Simulation summary

Within LDA, a 2D form of FeOCl-type zirconium nitride bromide (1 ML) is found to have an IP of 6.34 eV.
In the lab, bulk SiO2 (P42/mnm) shows an optical gap of 8.75 eV (single crystal, 290 K, optical absorption threshold). The (0001) face of α-quartz silica (P3_221, #154) (9.2 Å slab) was studied in PBEsol+D3(BJ), where its theoretical direct band gap equals 3.650 eV.
Within PBE, C_N in rock-salt hafnium nitride (1 out of 16) is found to have a density of states within about 0.4 eV of the Fermi energy of 0.283 states/eV per atom.
Within WC, the (100) surface of Nb2AsP (Imm2) (10.2 Å film) is found to have a density of states within about 0.2 eV of the Fermi energy of 0.606 states/eV per atom.
Within PBE, D024 TiPd3 (P63/mmc) is found to have a density of states within about 0.4 eV of the Fermi energy of 0.362 states/eV per atom.
AgTe2Se (I4/mmm, #139) was studied in PBEsol, where its density of states within about 0.4 eV of the Fermi energy equals 0.406 states/eV per atom and its maximum zone-centre vibrational frequency of the computational cell equals 152.1 cm^-1.
Within MACE-MPA-0 (machine-learned potential), Pb_Ag in chalcopyrite AGSe (1 out of 8) is found to have a substitution energy of 0.23 eV.
Within r²SCAN, B2 SiRu is found to have a density of states within about 0.4 eV of the Fermi energy of 0.129 states/eV per atom.
Within LDA, HfSSe (P3m1, #156) is found to have an electron band mass of 0.46 m_e.
Within HSE06, Sr_Ba[0] in BaSrH4 (P4/mmm, #123) (calculated in a cell of 24 atoms) is found to have a theoretical widest gap in the density of states around EF of 1.653 eV and a theoretical gap between the highest occupied and lowest unoccupied levels of 1.653 eV.
The (110) surface of Co2PtCu (Pmmm) (6.3 Å film) was studied in PBEsol, where its average nearest-neighbor distance equals 2.461 Å, its film thickness measured between the outermost atomic centers equals 4.295 Å and its minimum interatomic distance equals 2.377 Å.
IrPtCu2Al8 (P422) was studied in PW91 (remark: doubtful: it includes the strain energy of another functional's geometry), where its formation energy from the elements equals -0.44 eV atom⁻¹.
The (010) face of AlScN2 (Pna2_1, #33) (6.8 Å slab) was studied in r2SCAN+rVV10, where its theoretical direct band gap equals 2.886 eV.
Within PBE, the (110) face of CsCl-type RuAl (10.6 Å slab) is found to have an E_surf of 2.27 J/m2.
A neutral P vacancy in K4ZnP2 (R-3m) (28-atom cell) was studied in PBE, where its average outward displacement of the defect's nearest neighbors equals -0.358 Å and its largest displacement of a host atom equals 0.358 Å.
The (100) face of costibite (cobalt antimony sulfide) (5.4 Å slab) was studied in SevenNet-l3i5 (machine-learned potential), where its E_surf equals 0.78 J/m2.